r2SCAN meta-GGA predicts that MgLa₂Y (P4mm, No. 99) (under biaxial strain of +1.6% in the (001) plane, other dimensions fixed) (remark: without LO-TO splitting) has a top zone-centre optical mode of 203 cm⁻¹.
DFT (PBEsol) gives Na₂GeMoN₄ (I4̄, No. 82) an average volume per atom of 14.2 Å3/atom.
DFT (PBEsol) gives AuInAg₂ (P4/mmm, No. 123) a near-Fermi-level density of states (DOS, window half-width ≈ 0.2 eV) of 0.265 states/eV per atom, a Voigt–Reuss–Hill shear modulus of 16.00 GPa, a Young's modulus (Voigt–Reuss–Hill average) of 45.64 GPa, a C11 of 117.0 GPa, a C12 of 88.58 GPa and a C13 of 102.9 GPa.
r2SCAN meta-GGA gives Au4Ag2ZnCd (I4/mmm) (+2% uniaxial strain along [110]) an average volume per atom of 17.3 Å3/atom.
DFT (PBEsol) gives BaSr₃Sn₄O₁₂ (P4/mmm, No. 123) a C13 of 82.43 GPa, a C33 of 302.7 GPa, a C44 of 85.27 GPa, a νH of 0.248, a vL (polycrystal) of 6.566 km/s and an aggregate shear-wave velocity VS of 3.802 km/s.
r2SCAN meta-GGA predicts that orthorhombic barium disilicide (Pnma, No. 62) (-2% uniaxial deformation along [010]) has an E_strained − E_unstrained of 1.989 meV/atom and an axial stress under uniaxial loading (tensile positive) of -1.068 GPa.
r2SCAN meta-GGA gives Ba2PtAl2 (R-3m) a near-Fermi-level density of states (DOS, window half-width ≈ 0.2 eV) of 1.000 states/eV per atom, a Drude plasma energy ħω_p averaged over directions of 3.412 eV, a ħω_p,ab of 3.769 eV, a c-axis Drude plasma frequency of 2.549 eV, a ⟨ρλ⟩ (orientational average) of 15.72 10⁻¹⁶ Ω m² and an ab-plane ρ × λ of 13.67 10⁻¹⁶ Ω m².
Stillinger-Weber (force field) predicts that ZnHgSeTe (P3m1, No. 156) (+1.5% (001) biaxial strain) (remark: without LO-TO splitting) has a top zone-centre optical mode of 300 cm⁻¹.
PET-OMAD-S (machine-learned potential) gives Ir₃PtAl₄ (P4/mmm, No. 123) a C44 of 109.5 GPa, a νH of 0.332, a vL (polycrystal) of 4.875 km/s, an aggregate shear-wave velocity VS of 2.445 km/s and a Debye temperature derived from elastic moduli of 341.6 K.
PBEsol+D3 predicts that fluorite-type AuIn₂ (+1% (110) biaxial strain) has a near-Fermi-level density of states (DOS, window half-width ≈ 0.2 eV) of 0.333 states/eV per atom, a Fermi-surface average of vF of 11.74 10⁵ m/s, an E_strained − E_unstrained of 0.634 meV/atom and a mean in-plane stress σ∥ (positive = tensile) of 0.817 GPa.
r2SCAN meta-GGA predicts that HgZn₄Se₃Te₂ (Imm2, No. 44) has an average volume per atom of 26.2 Å3/atom.
DFT (PBEsol) predicts that TaNiSb (P6₃/mmc, No. 194) has a ρ0 × λ (∥ c) of 15.14 10⁻¹⁶ Ω m², a νH of 0.384, a vL (polycrystal) of 4.421 km/s, an aggregate shear-wave velocity VS of 1.921 km/s and a Debye temperature derived from elastic moduli of 256.9 K.
r2SCAN meta-GGA predicts that MgCdZnTe₃ (Imm2, No. 44) has a harmonic average of the effective mass of holes over crystal directions of 0.314 m₀.
HSE06+D3(BJ) predicts that P₂Sb₂S₃ (R3̄m, No. 166) has a formation energy of 0.11 eV per atom.
LDA+U gives Mg2TiGeO6 (C2/m) (remark: doubtful) a conduction-band effective mass of 1.22 m₀.
r2SCAN meta-GGA predicts that Sc₆WO₁₂ (R3̄, No. 148) ([11̄00]–[0001] shear strain: +1.8%) has a minimum optical phonon frequency ω_min at the Γ point (imaginary modes negative) of 131.6 cm⁻¹.
DFT (PBEsol) predicts that rock-salt cadmium sulphide (Fm3̄m, No. 225) (+3% (111) biaxial strain) has an average volume per atom of 20.4 Å3/atom. Measurements on unstrained CdS (F-43m) find a volume of 24.81 Å³/atom (diffraction).
HSE06 hybrid DFT predicts that ruthenium diboride (Pmmn, No. 59) (+1% (010) biaxial strain) has a near-Fermi-level density of states (DOS, window half-width ≈ 0.2 eV) of 0.129 states/eV per atom.
HSE06 hybrid DFT predicts that Ni2CuAl3 (Cmmm) has a near-Fermi-level density of states (DOS, window half-width ≈ 0.2 eV) of 0.209 states/eV per atom, a Voigt–Reuss–Hill shear modulus of 75.73 GPa, a Young's modulus (Voigt–Reuss–Hill average) of 195.2 GPa, a νH of 0.289, a vL (polycrystal) of 6.549 km/s and an aggregate shear-wave velocity VS of 3.569 km/s.
HLE17 predicts that HgInAlTe₄ (I4̄, No. 82) has a harmonic average of the effective mass of holes over crystal directions of 0.319 m₀.
r2SCAN meta-GGA gives BaMgS2O8 (R-3) (+2.4% biaxial strain in the (10-10) plane, other dimensions held) an average nearest-neighbour interatomic distance of 1.648 Å, a d_min(Ba–first shell) of 2.884 Å and a longest center-to-vertex distance in the Ba coordination polyhedron of 3.161 Å.
r2SCAN meta-GGA gives Be₃ZnSe₄ (P4̄3m, No. 215) (at 10 GPa) a minimum optical phonon frequency ω_min at the Γ point (imaginary modes negative) of 102.1 cm⁻¹, a one-third of the trace of the high-frequency dielectric tensor of 5.910, a static refractive index n(0) averaged over directions of 2.431 and an optical birefringence (extraordinary minus ordinary) of 0.000.
r2SCAN meta-GGA gives Nb₂TaMo (Pmmm, No. 47) (remark: without LO-TO splitting) a top zone-centre optical mode of 235 cm⁻¹.
r2SCAN meta-GGA gives Al3AsSb2 (I-4m2) (-1.5% uniaxial strain along [001]) (remark: without LO-TO splitting) a top zone-centre optical mode of 357 cm⁻¹.
PBEsol+U predicts that stannite Cu₂ZnSiTe₄ (I4̄2m, No. 121) (-1.5% uniaxial deformation along [110]) has a computed lowest direct band-gap energy E_dir of 0.432 eV. Experiment gives unstrained Cu2ZnSiTe4 (tetragonal, I-42m) a band gap of 1.47 eV.
SevenNet-0 (machine-learned potential) predicts that HfTi₂SnC₄ (P3m1, No. 156) has a Voigt–Reuss–Hill shear modulus of 38.43 GPa, a Young's modulus (Voigt–Reuss–Hill average) of 105.4 GPa, a C11 of 228.0 GPa, a C12 of 154.4 GPa, a C13 of 109.7 GPa and a C33 of 130.0 GPa.
SevenNet-0 (machine-learned potential) predicts that AsP₃ (R3, No. 146) (remark: doubtful: it relaxed to a cell whose proportions differ from the given one's by over 8%) has an average volume per atom of 21.4 Å3/atom.
r2SCAN meta-GGA predicts that Zr₄NiPd (I422, No. 97) has a formation energy of -0.39 eV per atom.
DFT (PBEsol) gives Cd4MgZnSe5Te (Cm) (-3% biaxial strain in the (001) plane) (remark: without LO-TO splitting) a top zone-centre optical mode of 311 cm⁻¹.
HSE06 hybrid DFT predicts that InAl₂N₃ (P3m1, No. 156) (-1.5% uniaxial deformation along [0001]) has a computed lowest direct band-gap energy E_dir of 2.457 eV.
EAM (force field) predicts that Pt₃Ag₂Cu (P3̄m1, No. 164) (-2% uniaxial deformation along [112̄0]) has an E_strained − E_unstrained of 3.697 meV/atom and an axial stress under uniaxial loading (tensile positive) of -4.137 GPa.
DFT (PBEsol) predicts that LuInV₂O₈ (I4̄, No. 82) has a one-third of the trace of the high-frequency dielectric tensor of 5.661, a static refractive index n(0) averaged over directions of 2.379 and an optical birefringence (extraordinary minus ordinary) of -0.134.